Simulation summary

1. CsNa2P in Pmmn, neutral Na interstitial, 32-atom cell: hybrid DFT (HSE06) calculated maximum gap around the Fermi energy 0.792 eV, calculated HOMO-LUMO energy gap ΔE$_{HL}$ 0.000 eV
2. orthorhombic CdCu$_2$SiS$_4$ in Pmn2$_1$, orthorhombic, vanadium on the Si site, 1/4 substitution: r2SCAN+rVV10 calculated maximum gap around the Fermi energy 0.700 eV, calculated HOMO-LUMO energy gap ΔE$_{HL}$ 0.265 eV; vs experimental value: undoped CdCu2SiS4 (orthorhombic, Pmn21): band gap = 2.45 eV
3. orthorhombic ordered Mg$_{0.4}$Zn$_{0.6}$S$_{0.8}$Se$_{0.2}$ in Imm2, orthorhombic, neutral Zn on the S site (site 4 of 4), supercell of 30 atoms: DFT (r2SCAN) calculated maximum gap around the Fermi energy 1.010 eV, calculated HOMO-LUMO energy gap ΔE$_{HL}$ 0.571 eV
4. orthorhombic RbC in Pnma, orthorhombic, neutral H interstitial, supercell of 32 atoms: HISS calculated maximum gap around the Fermi energy 3.053 eV, calculated HOMO-LUMO energy gap ΔE$_{HL}$ 2.005 eV, M$_{tot}$ per cell 1 μB, highest spin moment of any atom 0.181 μB
5. cubic IrTaSi in F$\bar{4}$3m, cubic: r2SCAN+D3(BJ)-ATM calculated maximum gap around the Fermi energy 0.992 eV, calculated HOMO-LUMO energy gap ΔE$_{HL}$ 0.992 eV
6. triclinic Nb$_2$Li$_6$O$_7$ in P$\bar{1}$, triclinic, P on the O site (site 3 of 4), 14.3% P substitution: DFT (PBEsol) calculated maximum gap around the Fermi energy 1.050 eV, calculated HOMO-LUMO energy gap ΔE$_{HL}$ 0.000 eV
7. orthorhombic InYO$_3$, Ga on the In site, 1/8 substitution: r2SCAN+D3(BJ) calculated maximum gap around the Fermi energy 3.563 eV, calculated HOMO-LUMO energy gap ΔE$_{HL}$ 3.563 eV; vs experimental value: undoped InYO3 (P63cm): band gap = 3.8 eV (powder, diffuse reflectance edge)
8. Ba2CuGe2O7 in P-421m, F substituting for O (next to 2 Ge), 1 in 28: hybrid DFT (HSE06) (remark: doubtful: the run may have ended in a false, metastable or unconverged electronic or spin state) calculated maximum gap around the Fermi energy 2.934 eV, calculated HOMO-LUMO energy gap ΔE$_{HL}$ 0.000 eV, highest spin moment of any atom 0.603 μB
9. rhombohedral ZnGaInO$_4$ in R3m, rhombohedral: r2SCAN50 calculated maximum gap around the Fermi energy 6.441 eV, calculated HOMO-LUMO energy gap ΔE$_{HL}$ 6.441 eV; vs experimental value: ZnGaInO4 (R-3m): band gap = 3.27 eV (powder, optical gap)
10. monoclinic ordered Mg$_{0.5}$Hg$_{0.25}$Zn$_{0.25}$Te in Pm, monoclinic, I on the Te site (next to 1 Hg, 1 Mg and 2 Zn), 1/16 substitution: hybrid DFT (HSE06) calculated maximum gap around the Fermi energy 1.409 eV, calculated HOMO-LUMO energy gap ΔE$_{HL}$ 0.000 eV
11. monoclinic W$_2$GaCuO$_8$ in C2/c, monoclinic, P on the O site (next to 1 Cu and 2 W), 1/32 substitution: DFT (PBEsol) (remark: doubtful) calculated maximum gap around the Fermi energy 0.394 eV
12. monoclinic PtAg$_3$F$_7$ in Cm, monoclinic, neutral Pt on the Ag site (8-fold site), supercell of 33 atoms: LC-ωPBE (remark: doubtful) calculated maximum gap around the Fermi energy 5.955 eV
13. tetragonal SnAg$_2$CaS$_4$ in I$\bar{4}$2m, tetragonal: hybrid DFT (HSE06) calculated maximum gap around the Fermi energy 2.124 eV, calculated HOMO-LUMO energy gap ΔE$_{HL}$ 2.124 eV
14. monoclinic ordered Ga$_{0.25}$Al$_{0.75}$N in Cc, monoclinic, neutral N vacancy (site 4 of 4), supercell of 32 atoms: DFT (r2SCAN) calculated maximum gap around the Fermi energy 2.212 eV, calculated HOMO-LUMO energy gap ΔE$_{HL}$ 0.000 eV; vs experimental value: Ga0.25Al0.75N (alloy, wurtzite, P63mc): band gap = 5.25 eV (film, 300 K, deep-UV photoluminescence)
15. CdZn5SeTe5 in P3m1, neutral F interstitial, 36-atom cell: DFT (PBEsol) calculated maximum gap around the Fermi energy 1.192 eV, calculated HOMO-LUMO energy gap ΔE$_{HL}$ 0.000 eV
16. monoclinic ordered Sc$_{0.25}$Ga$_{0.25}$Al$_{0.25}$In$_{0.25}$N in Pm, monoclinic, Cd on the Sc site, 1/4 substitution: HISS (remark: doubtful) calculated maximum gap around the Fermi energy 1.825 eV
17. tetragonal In$_2$ZnSe$_4$ in P$\bar{4}$2m, tetragonal, neutral Zn on the In site, supercell of 28 atoms: DFT (PBEsol) calculated maximum gap around the Fermi energy 0.864 eV, calculated HOMO-LUMO energy gap ΔE$_{HL}$ 0.000 eV; vs experimental value: undoped In2ZnSe4 (phase not stated): band gap = 1.82 eV (single crystal, photoelectric measurements)
18. wolframite-type TaScO$_4$, In on the Sc site, 1/8 substitution: hybrid DFT (HSE06) calculated maximum gap around the Fermi energy 5.639 eV, calculated HOMO-LUMO energy gap ΔE$_{HL}$ 5.639 eV
19. Ruddlesden-Popper ZrBa$_2$O$_4$ in I4/mmm, tetragonal, Bi on the Ba site, 1/10 substitution: DFT (PBEsol) calculated maximum gap around the Fermi energy 1.851 eV, calculated HOMO-LUMO energy gap ΔE$_{HL}$ 0.493 eV
20. tetragonal ordered Cd$_{0.25}$Hg$_{0.375}$Zn$_{0.375}$S in P$\bar{4}$, tetragonal, Al on the Zn site (site 1 of 2), 1/6 substitution: r2SCAN+D3(BJ)-ATM calculated maximum gap around the Fermi energy 1.122 eV, calculated HOMO-LUMO energy gap ΔE$_{HL}$ 0.000 eV
21. orthorhombic Bi$_2$SiO$_5$ in Cmc2$_1$, orthorhombic, Sb on the Bi site, 1/8 substitution: SCAN0 calculated maximum gap around the Fermi energy 4.706 eV, calculated HOMO-LUMO energy gap ΔE$_{HL}$ 4.706 eV
22. orthorhombic NbScO$_4$ in Pnc2, orthorhombic: hybrid DFT (HSE06) calculated maximum gap around the Fermi energy 4.923 eV, calculated HOMO-LUMO energy gap ΔE$_{HL}$ 4.923 eV; vs experimental value: NbScO4 (P2/c): optical gap = 4.8 eV (from a fit with excitons, not a Tauc plot, at room temperature, by diffuse reflectance, on a powder)
23. rhombohedral ordered Si$_{3.5}$Ge$_{1.5}$C$_2$ in R3, rhombohedral, N on the C site (site 2 of 2), 25% N substitution: vdW-DF calculated maximum gap around the Fermi energy 0.798 eV, calculated HOMO-LUMO energy gap ΔE$_{HL}$ 0.000 eV
24. rhombohedral Ta$_2$BaAs$_2$O$_{11}$ in R$\bar{3}$m, rhombohedral: hybrid DFT (HSE06) calculated maximum gap around the Fermi energy 4.435 eV, calculated HOMO-LUMO energy gap ΔE$_{HL}$ 4.435 eV
25. gamma-TeO$_2$, vanadium on the Te site, 1/8 substitution: DFT (PBEsol) (remark: doubtful: it relaxed to a cell whose proportions differ from the given one's by over 8%) calculated maximum gap around the Fermi energy 1.794 eV, calculated HOMO-LUMO energy gap ΔE$_{HL}$ 0.535 eV; vs experimental value: undoped TeO2 (α, P41212): optical gap = 3.75 eV
26. monoclinic AlSBr in C2/m, monoclinic, Ge on the Al site, 1/12 substitution: DD-r2SCANH (remark: doubtful) calculated maximum gap around the Fermi energy 2.062 eV
27. orthorhombic ordered Cd$_{0.25}$Zn$_{0.75}$Se in Pmm2, orthorhombic, neutral Se vacancy (next to 1 Cd and 3 Zn), supercell of 32 atoms: r2SCAN+rVV10 calculated maximum gap around the Fermi energy 1.950 eV, calculated HOMO-LUMO energy gap ΔE$_{HL}$ 1.950 eV; vs experimental value: Cd0.25Zn0.75Se (alloy, F-43m): band gap = 2.46 eV (film, 15 K, photoluminescence)
28. LiNbO3-type SnZnO$_3$ in R3c, rhombohedral: hybrid DFT (HSE06) calculated maximum gap around the Fermi energy 3.196 eV, calculated HOMO-LUMO energy gap ΔE$_{HL}$ 3.196 eV; vs experimental value: band gap = 3.4 eV
29. rhombohedral ScRbTe$_2$ in R3m, rhombohedral: hybrid DFT (HSE06) calculated maximum gap around the Fermi energy 1.727 eV, calculated HOMO-LUMO energy gap ΔE$_{HL}$ 1.727 eV
30. CaSnO3 in P21/c: DFT (LDA) calculated maximum gap around the Fermi energy 2.488 eV, calculated HOMO-LUMO energy gap ΔE$_{HL}$ 2.488 eV; vs experimental value: CaSnO3 (orthorhombic perovskite, Pnma): band gap = 4.4 eV
31. beta′-MoO3 in P21/c, Ru substituting for Mo (site 2 of 2), 1 in 8: DFT (r2SCAN) calculated maximum gap around the Fermi energy 0.362 eV, calculated HOMO-LUMO energy gap ΔE$_{HL}$ 0.362 eV; vs experimental value: undoped MoO3 (Pnma): band gap = 2.9 eV
32. rhombohedral BiLuBa$_2$O$_6$ in R$\bar{3}$, rhombohedral, Sn on the Bi site, 1/4 substitution: hybrid DFT (HSE06) calculated maximum gap around the Fermi energy 3.029 eV, calculated HOMO-LUMO energy gap ΔE$_{HL}$ 0.000 eV, M$_{tot}$ per cell 1 μB, highest spin moment of any atom 0.114 μB